Simulation summary

1. Hf2Ge (I4/mcm, no. 140), -1% equibiaxial strain in (001): HISS mean atomic volume 19 Å^3/atom
2. Na3TeF (Pm-3m): r²SCAN+D3(BJ) mean atomic volume 20 Å^3/atom
3. ZnCd3SeTe3 (R3m, no. 160): r²SCAN mean atomic volume 32 Å^3/atom
4. Ni3CuMo2Ti6 (I4mm, no. 107): r²SCAN mean atomic volume 14 Å^3/atom
5. fcc copper, +1% uniaxial deformation along [110]: optB86b-vdW mean atomic volume 12 Å^3/atom; vs lab value: unstrained Cu (Fm-3m): volume 11.81 Å³/atom (diffraction)
6. IrCoLuGe2 (I-4m2, no. 119), +1.5% equibiaxial strain in (001): PET-OMat-S (machine-learned potential) mean atomic volume 17 Å^3/atom
7. α-Bi2SeO5 (Aem2, no. 39): SevenNet-l3i5+D3(BJ) (machine-learned potential) mean atomic volume 16 Å^3/atom; vs lab value: volume 15.91 Å³/atom (293 K, diffraction)
8. Na2CN2 (C2/m): PET-MAD-S 1.6 (machine-learned potential) mean atomic volume 13 Å^3/atom